In experiments on Ca3N2 (α, anti-bixbyite, Ia-3), the band gap is 1.55 eV. rhombohedral Ca₃N₂ (calcium nitride) (R-3c) was studied in HSE06 hybrid DFT, where its theoretical band gap equals 1.7 eV.

Within r2SCAN+rVV10, monoclinic FeGeS₂ (C2/c) is found to have a theoretical band gap of 0.4 eV.

Measurements on AgAlO2 (Pna21) find a band gap of 2.83 eV. 2H delafossite silver aluminate was studied in an optimally tuned hybrid with spin-orbit coupling, where its theoretical band gap equals 3.6 eV.

Within HSE06 hybrid DFT, orthorhombic magnesium niobium oxide MgNb₂O₄ (Pnnm) is found to have a theoretical band gap of 2.2 eV.

Experiment gives CsAu (CsCl type, Pm-3m) an optical gap of 2.6 eV (298 K). CsAu (P-43n) was studied in HSE06 hybrid DFT, where its theoretical band gap equals 1.6 eV.

Within r2SCAN+U, triclinic Co₈(AsPO₇)(P₂O₇)₃ (P1) is found to have a theoretical band gap of 3.6 eV.

Within r2SCAN meta-GGA, BaCdInBi2 (R-3m) is found to have a theoretical band gap of 0.0 eV.

orthorhombic CeTaN₃ (cerium tantalum nitride) (Pnma) was studied in r2SCANh, where its theoretical band gap equals 1.1 eV.

Within r2SCAN meta-GGA, triclinic Sr₇Ga₄HfTa₄O₂₄ (P1) is found to have a theoretical band gap of 3.2 eV.

Within r2SCAN+rVV10, tetragonal titanium molybdenum cobalt silicide TiMoCo₂Si₂ (I-42d) is found to have a theoretical band gap of 0.7 eV.

Within HSE06 hybrid DFT, MgMn4Te5 (I4/mmm) is found to have a theoretical band gap of 0.7 eV.

Measurements on AlPO4 (phase not stated) find an optical gap of 8.1 eV. sodalite-type aluminium phosphate (P-43n) was studied in r2SCAN+rVV10, where its theoretical band gap equals 6.4 eV.